Task: estimate the PBEsol result for zinc-blende SiC (+1% [110] uniaxial strain).
Answer: computed direct gap Eg,dir 4.375 eV
Experimentally, unstrained SiC (cubic, F-43m) has a smallest direct gap of 6.0 eV (300 K).

Task: estimate the r²SCAN+D3(BJ) result for MgGeN2 [P3m1] (-0.75% isotropic strain within the (0001) plane).
Answer: energy difference ΔE with respect to the unstrained lattice 1.536 meV/atom and average of the two in-plane principal stresses (tension taken as positive) -2.734 GPa

Task: estimate the PBEsol result for CdZn2O3 [I-4m2].
Answer: cell volume per atom 13.2 Å³ per atom

Task: estimate the PET-MAD-S 1.6 (machine-learned potential) result for CrB-type NiB (+3% isotropic strain within the (001) plane) (remark: without LO-TO splitting).
Answer: highest optical phonon frequency at Γ 733 1/cm

Task: estimate the PET-OMat-S (machine-learned potential) result for TiNbAl2 [I4/mmm].
Answer: K0 129 GPa

Q: What does PBEsol+D3(BJ) give for CaMgS2 [P4/mmm]?
A: The cell volume per atom is 19.5 Å³ per atom.

Q: What does PET-OMAD-S (machine-learned potential) give for rock-salt TaC (pressure: 7.5 GPa)?
A: The cell volume per atom is 10.7 Å³ per atom.
Experimentally, TaC (Fm-3m) at ambient pressure has a volume of 11.04 Å³/atom (diffraction).

Q: What does r2SCAN give for Ta2IrCu [I4/mmm]?
A: The frequency of the lowest Γ-point optical mode (negative values denote imaginary frequencies) is 105.9 1/cm.

Task: estimate the PET-MAD-S 1.6 (machine-learned potential) result for Ag2CuAl [I-4m2].
Answer: elastic modulus C44 48.43 GPa and Poisson's ratio from the Hill-averaged bulk and shear moduli 0.399

Task: estimate the HSE06@PBE result for zinc-blende GaN [F-43m].
Answer: computed direct gap Eg,dir 3.024 eV
Experiment gives it a band gap of 3.3 eV (zincblende, low temperature).

Task: estimate the PBE result for antifluorite Na2S.
Answer: cell volume per atom 23.9 Å³ per atom
As measured, it has a volume of 23.39 Å³/atom (diffraction).

Task: estimate the PBEsol on HSE06 bands+SOC result for SrAlSiH [P3m1] (-1.5% isotropic strain within the (0001) plane) (remark: doubtful).
Answer: mean mobility of electrons over crystal directions at 300 K 142.1 cm²/Vs, mean electron mobility in the plane of strain at 300 K 195.7 cm²/Vs and out-of-plane component of the electron mobility μn under in-plane strain (300 K) 34.92 cm²/Vs

Task: estimate the PET-OMAD-S (machine-learned potential) result for La2O2Te [I4/mmm] (+4.5% biaxial strain in the (001) plane, other dimensions held).
Answer: energy difference ΔE with respect to the unstrained lattice 38.07 meV/atom and average of the two in-plane principal stresses (tension taken as positive) 5.824 GPa

Task: estimate the PBE result for rock-salt NbC [Fm-3m] (pressure: 7.5 GPa).
Answer: K0 333 GPa
In the lab, NbC (Fm-3m) at ambient pressure shows a bulk modulus of 300 GPa (room-temperature experiment of Brown et al. 1966).

Task: estimate the HSE06@PBE result for sylvite (KCl).
Answer: computed VBM–CBM gap 6.55 eV
Measurements on it find a band gap of 8.7 eV (single crystal, direct).

Q: What does PBE give for ordered AlSb0.75As0.25 [R3m]?
A: The polycrystalline shear wave velocity is 2.818 km s⁻¹ and the Debye temperature from elastic wave velocities is 304.5 K.